We ran r2SCAN on KNaTl2Cl8 (I-4) (-1% uniaxial strain along [100]) and found that its c-axis length is 15.02 Å, its volumetric mass density is 3.664 g cm⁻³, its mean nearest-neighbour distance is 2.558 Å, its shortest K–neighbor distance in the first coordination shell is 3.093 Å, its longest center-to-vertex distance in the K coordination polyhedron is 3.249 Å and its average transverse strain is 0.356 %.
When SnSc2Se4 (R-3m) is calculated with r²SCAN+rVV10 (remark: doubtful: two programs disagree under rev-vdW-DF2), the c-axis length is 38.99 Å.
Experiment gives unstrained SnO2 (P42/mnm) a density of 7 g/cm³ (288 to 298 K). Experiment gives unstrained SnO2 (rutile, P42/mnm) a = 4.737, c = 3.186 Å (298 K). When rutile tin dioxide (P4_2/mnm) ((100) plane strained biaxially by -1.5%) is calculated with HSE06, the c-axis length is 3.141 Å, the volumetric mass density is 7.020 g cm⁻³, the mean nearest-neighbour distance is 2.046 Å, the shortest Sn–neighbor distance in the first coordination shell is 2.046 Å, the longest center-to-vertex distance in the Sn coordination polyhedron is 2.060 Å and the out-of-plane strain normal to (100) is 1.920 %.
Measurements on unstrained V5S4 (I4/m) find a = 8.988, c = 3.224 Å (diffraction). When the vanadium sulfide V5S4 (I4/m) ((100) plane strained biaxially by +1.2%) is calculated with r2SCAN, the c-axis length is 3.206 Å, the volumetric mass density is 4.961 g cm⁻³, the mean nearest-neighbour distance is 2.348 Å, the shortest V–neighbor distance in the first coordination shell is 2.321 Å, the longest center-to-vertex distance in the V coordination polyhedron is 2.626 Å and the out-of-plane strain normal to (100) is -1.031 %.
We ran r2SCAN on ZrSnSe2S2 (P-4) ((110) plane strained biaxially by +0.8%) and found that its c-axis length is 10.73 Å, its volumetric mass density is 3.783 g cm⁻³, its mean nearest-neighbour distance is 2.467 Å, its shortest S–neighbor distance in the first coordination shell is 2.407 Å, its longest center-to-vertex distance in the S coordination polyhedron is 2.425 Å and its out-of-plane strain normal to (110) is -0.748 %.
We ran r2SCAN on the manganese platinum telluride MnPtTe (R3m) (uniaxial strain ε = -1% along [1-100]) and found that its c-axis length is 10.98 Å, its volumetric mass density is 9.984 g cm⁻³, its mean nearest-neighbour distance is 2.719 Å, its shortest Pt–neighbor distance in the first coordination shell is 2.719 Å and its longest center-to-vertex distance in the Pt coordination polyhedron is 2.747 Å.
We ran r²SCAN+D3(BJ) on Zr3S2Se2Te2 (P3m1) (remark: doubtful) and found that its c-axis length is 20.25 Å.
When the Co-Cu-In compound Co2CuIn2 (I4/mmm) (uniaxial strain ε = +1.2% along [100]) is calculated with PBEsol, the c-axis length is 16.30 Å, the volumetric mass density is 9.347 g cm⁻³, the mean nearest-neighbour distance is 2.608 Å, the shortest Co–neighbor distance in the first coordination shell is 2.430 Å, the longest center-to-vertex distance in the Co coordination polyhedron is 3.019 Å and the average transverse strain is -0.562 %.
We ran r2SCAN on Ni12AlP3 (P4/mmm) (-1.6% biaxial strain in the (100) plane) and found that its c-axis length is 13.67 Å, its volumetric mass density is 8.296 g cm⁻³, its mean nearest-neighbour distance is 2.382 Å, its shortest Ni–neighbor distance in the first coordination shell is 2.322 Å, its longest center-to-vertex distance in the Ni coordination polyhedron is 2.530 Å and its out-of-plane strain normal to (100) is 1.731 %.
We ran r2SCAN on GaB5P6 (P3m1) ((10-10) plane strained biaxially by +1.5%) and found that its c-axis length is 16.82 Å, its volumetric mass density is 3.247 g cm⁻³, its mean nearest-neighbour distance is 2.018 Å, its shortest B–neighbor distance in the first coordination shell is 1.988 Å, its longest center-to-vertex distance in the B coordination polyhedron is 2.022 Å and its out-of-plane strain normal to (10-10) is -0.512 %.
When Sn2ZrSeTe5 (P3m1) is calculated with r²SCAN+D3(BJ) (remark: doubtful), the c-axis length is 19.92 Å.
We ran r2SCAN on the strontium tantalum oxide Sr3Ta2O8 (R-3m) (uniaxial strain ε = -2% along [1-100]) and found that its c-axis length is 20.22 Å, its volumetric mass density is 6.135 g cm⁻³, its mean nearest-neighbour distance is 1.993 Å, its shortest O–neighbor distance in the first coordination shell is 1.841 Å, its longest center-to-vertex distance in the O coordination polyhedron is 1.859 Å and its average transverse strain is 0.554 %.